CaO (calcium oxide) by PET-MAD-S 1.6 (machine-learned potential) → volume per atom 13.8 Å³/atom; vs lab value: volume 13.97 Å³/atom (293 K, diffraction)
BInP2 (space group P3m1, trigonal), (11-20) slab, d_slab = 5.5 Å by LDA (remark: doubtful) → work function φ 5.19 eV
ordered In0.5Ga0.5P0.5Sb0.5 (space group Cm, monoclinic) by r2SCAN → volume per atom 27.3 Å³/atom
ordered CdTe0.25S0.75 (space group P-43m, cubic) by Stillinger-Weber (force field) → Hill shear modulus 33.65 GPa, Hill Young's modulus EH 84.06 GPa, CdTe–CdS mixing energy (F-43m endmembers as reference) 33.92 meV/atom, ν (Hill average) 0.249, longitudinal wave velocity of the polycrystalline aggregate 4.406 km/s, polycrystalline transverse sound velocity 2.548 km/s
Ba2ZnMoO6 (space group Fm-3m), (110) surface, 8.7 Å film by WC → conduction band minimum below the vacuum level 3.74 eV
HfO2 (hafnium oxide), (100) thin film, ≈12-Å-thick layer by HSE06@PBE → ionization potential 8.92 eV
intermetallic Na3AgIn2 (space group Fd-3m, cubic), In_Na^{0} center, supercell size: 24 atoms by r2SCAN → average outward breathing displacement of the defect's nearest neighbours -0.057 angstrom, maximum atomic displacement in the host lattice 0.109 angstrom
In2GaAs3 (indium gallium arsenide) (space group I-4m2, tetragonal), (1 0 0) slab, d_slab = 4.2 Å by LDA → ionization potential 5.13 eV
Zn2SiO4 (space group I-42d), neutral Si vacancy, 28-atom cell, from the pure elements by PBE+D3 (remark: doubtful: it includes the strain energy of another functional's geometry) → defect formation energy 13.90 eV
ZrTaB2 (space group R-3m) by PBE (remark: without LO-TO splitting) → highest phonon wavenumber at q = 0 (without LO–TO splitting) 617 cm^-1
intermetallic FeCo2Ni3 (space group C2/m, monoclinic), (1 0 0) slab, d_slab = 8.0 Å by MEAM (force field) → surface energy σ 1.76 J m⁻²
rock-salt SeSn, (1 1 0) slab, d_slab = 18.9 Å by WC (remark: doubtful: it includes the strain energy of another functional's geometry) → surface energy σ 0.42 J m⁻²
TaNbC (space group P3m1), (11-20) surface, 9.3 Å film by r2SCAN → surface energy σ 3.46 J m⁻²
CsCl-type CsI (space group Pm-3m, cubic), V_I^{0} center, Cs-rich case, periodic cell with 32 atoms by PBE+D3(BJ) (remark: doubtful: it includes the strain energy of another functional's geometry) → defect formation energy 1.18 eV
RuIr2NiSi8 (ruthenium iridium nickel silicide) (space group Cmmm, orthorhombic), Zn_Ir center, on 1 of 4 sublattice sites by LDA (remark: doubtful: it includes the strain energy of another functional's geometry) → substitutional energy 2.30 eV
WMo2Si6 (tungsten molybdenum silicide) (space group C222, orthorhombic), V_W^{0} center, 36-atom supercell, referenced to the pure elements by LDA (remark: doubtful: it includes the strain energy of another functional's geometry) → defect formation energy 2.73 eV
delta′-NTi2 (space group I41/amd, tetragonal), (1 1 0) slab, d_slab = 7.3 Å by PBE → work function φ 3.16 eV
ordered In0.4Ga0.2Al0.4As (space group Cm, monoclinic), Ga_In^{0} center (site 2 of 2), 30-atom supercell, referenced to the pure elements by PET-OMat-S (machine-learned potential) → defect formation energy -0.32 eV
AuCu3-type Ga3Lu, Ga_Lu^{0} center, Ga-rich case, periodic cell with 32 atoms by PBEsol → defect formation energy 0.83 eV
pyrite IrTe2 by PBE → volume per atom 23.3 Å³/atom; vs lab value: IrTe2 (C2): volume 23.77 Å³/atom (100 K, diffraction)
CuPt-ordered Ga2PAs (space group R3m), (11-20) surface, 5.9 Å film by PBEsol+D3(BJ) (remark: doubtful: it includes the strain energy of another functional's geometry) → surface energy σ 1.11 J m⁻²
Ta2O5 (tantalum oxide) (space group Pmmn, orthorhombic), (0 1 0) slab, d_slab = 6.5 Å by r2SCAN → mean nearest-neighbour (NN) spacing 1.928 angstrom, extent of the slab's atomic coordinates along the surface normal 4.539 angstrom, separation of the closest pair of atoms 1.881 angstrom
Ti3Cr2N5 (titanium chromium nitride) (space group R-3m, rhombohedral) by MACE-MPA-0 (machine-learned potential) (remark: not the ground state) → ΔEf -1.22 eV per atom
CdSeSnTe (space group R3m, rhombohedral), (11-20) slab, d_slab = 6.4 Å by LDA → conduction band minimum below the vacuum level 3.82 eV